DFT results

DFT (LDA) gives HgCl (space group I4/mmm) (-1% biaxial strain in the (100) plane) a mean atomic volume of 25.0 Å³/atom. When unstrained HgCl (I4/mmm) is measured, the volume is 27.35 Å³/atom (diffraction).
PET-OMat-S (machine-learned potential) gives Fe3O4 (space group Fd-3m, no. 227) (biaxially strained by -0.8% in the (110) plane) (remark: not the ground state) a mean atomic volume of 11.3 Å³/atom. Experimentally, unstrained Fe3O4 (Fd-3m) has a volume of 10.57 Å³/atom (diffraction).
PET-OMAD-S+D3(BJ) (machine-learned potential) gives BiInSe2Te (space group R3m, no. 160) a mean atomic volume of 26.4 Å³/atom.
PET-OMAD-S (machine-learned potential) predicts that MoSi7C8 (space group R3m, no. 160) (P = 2 GPa) has a mean atomic volume of 10.5 Å³/atom.
SevenNet-0 (machine-learned potential) gives MnLaYO4 (space group I4mm, no. 107) (remark: doubtful: it relaxed to a cell whose proportions differ from the given one's by over 8%) a mean atomic volume of 14.0 Å³/atom.
optB88-vdW predicts that LuNi2B2C (space group I4/mmm, no. 139) (biaxially strained by +1.2% in the (110) plane) has a mean atomic volume of 10.8 Å³/atom.
PET-OMat-S (machine-learned potential) predicts that Cd4S3Se (space group Pm, no. 6) has a mean atomic volume of 27.1 Å³/atom.
DFT-r2SCAN predicts that CsCu2Cl3 (space group Cmcm, no. 63) (biaxially strained by -0.8% in the (001) plane) has a mean atomic volume of 26.0 Å³/atom. When unstrained CsCu2Cl3 (Cmcm) is measured, the volume is 26.35 Å³/atom (diffraction).
PET-OMAD-S (machine-learned potential) gives LuAl3C3 (space group P6_3/mmc, no. 194) a mean atomic volume of 12.0 Å³/atom.
DFT-PBEsol gives KBe2BO3F2 (space group R32, no. 155) (initial space group R32) a mean atomic volume of 11.8 Å³/atom. Experiment gives it a volume of 11.78 Å³/atom (diffraction).
CHGNet 0.3.0 (machine-learned potential) predicts that elpasolite Rb2KVF6 has a mean atomic volume of 18.6 Å³/atom. Measurements on Rb2KVF6 (Fm-3m) find a volume of 17.36 Å³/atom (diffraction).
DFT-PBEsol gives TiCu3O4 (space group P2/m, no. 10) a mean atomic volume of 11.3 Å³/atom.
revPBE gives WC-type NbN (space group P-6m2, no. 187) a mean atomic volume of 11.1 Å³/atom. When it is measured, the volume is 10.44 Å³/atom (diffraction).
MACE-MPA-0 (machine-learned potential) gives wurtzite MgO (space group P63mc) (-3% biaxial strain in the (11-20) plane) a mean atomic volume of 11.8 Å³/atom. When unstrained MgO (Fm-3m) is measured, the volume is 9.34 Å³/atom (diffraction).
DFT-PBE predicts that CuAu-I-type IrMn has a mean atomic volume of 13.3 Å³/atom. In the lab, it shows a volume of 13.53 Å³/atom (diffraction).
PBE+D3(BJ) gives ZrSeTe (space group P-6m2) a mean atomic volume of 26.7 Å³/atom.
DFT (LDA) predicts that Pb6SeS2Te3 (space group P31m) has a mean atomic volume of 37.1 Å³/atom.
rev-vdW-DF2 gives Ti3S2Se2Te2 (space group C2/m, no. 12) a mean atomic volume of 23.2 Å³/atom.
PET-OMat-S (machine-learned potential) predicts that Li4MgGeO4 (space group C2/m, no. 12) (P = 7.5 GPa) has a mean atomic volume of 8.9 Å³/atom.
DFT-PBEsol gives Ag3LiS2 (space group Ibam, no. 72) a mean atomic volume of 20.7 Å³/atom.
DFT-r2SCAN gives LaAgSb2 (space group P4/nmm, no. 129) (biaxially strained by +2.4% in the (100) plane) a mean atomic volume of 27.6 Å³/atom.
PET-OMat-S (machine-learned potential) predicts that PbSiS3 (space group R3c, no. 161) (uniaxial strain ε = +2% along [0001]) has a mean atomic volume of 29.1 Å³/atom.
DFT-PBE gives LaScAl2O6 (space group P4/mmm, no. 123) (P = 10 GPa) a mean atomic volume of 9.9 Å³/atom.
DFT-PBEsol predicts that AuCu5Sn6 (space group P-3m1) (at 4 GPa) has a mean atomic volume of 18.2 Å³/atom.
DFT-PBE predicts that Sr3MgNb2O9 (space group P-3m1) (+0.5% uniaxial strain along [11-20]) has a mean atomic volume of 13.2 Å³/atom.
r2SCAN+rVV10 predicts that LaGaSc2O6 (space group R3, no. 146) has a mean atomic volume of 11.9 Å³/atom.
DFT-r2SCAN predicts that rock-salt GeC (space group Fm-3m, no. 225) has a mean atomic volume of 10.2 Å³/atom.
PET-MAD-S 1.6 (machine-learned potential) predicts that Ge (space group Ia-3) (at 2.5 GPa) has a mean atomic volume of 20.4 Å³/atom. In experiments on Ge (Fd-3m) at ambient pressure, the volume is 22.63 Å³/atom (298 K, diffraction).
PET-OMAD-S (machine-learned potential) gives Sn2C5Si (space group R3m, no. 160) a mean atomic volume of 12.2 Å³/atom.
CHGNet 0.3.0 (machine-learned potential) gives Sc3NSe3 (space group P-62m) (-1.5% uniaxial strain along [11-20]) a mean atomic volume of 20.1 Å³/atom.
DFT (LDA) gives Ga2InAl2N5 (space group R3m) a mean atomic volume of 9.4 Å³/atom.
rigid-ion Morse (force field) gives MgZn2O3 (space group Cmc2_1, no. 36) (biaxially strained by +2% in the (010) plane) a mean atomic volume of 12.0 Å³/atom.